First-principles data

MS-B86bl predicts that ZrCdF6 (#148) has a volume of 19.7 Å³ per atom.
HSE06+D3 gives Kr (P63/mmc) (at 1 GPa) a volume of 42.6 Å³ per atom.
PET-OMat-S (machine-learned potential) predicts that Ru5CuGa4 (P4/mmm) has a volume of 13.7 Å³ per atom.
HSE gives MnScCsBr6 (#149) a volume of 38.5 Å³ per atom.
HSE predicts that MgZnHg2Te4 (I-42m) (+1% biaxial strain in the (001) plane) has a volume of 33.5 Å³ per atom.
GGA-PBEsol gives HfAgZn6 (P4/mmm) a volume of 15.1 Å³ per atom.
GGA-PBEsol predicts that MgGeO3 (Pbca) has a volume of 11.3 Å³ per atom. Experiment gives MgGeO3 (C2/c) a volume of 10.88 Å³/atom (293 K, diffraction).
GGA-PBEsol gives Fe3Al2Si (P-3m1) (+1% biaxial strain in the (0001) plane) a volume of 11.1 Å³ per atom.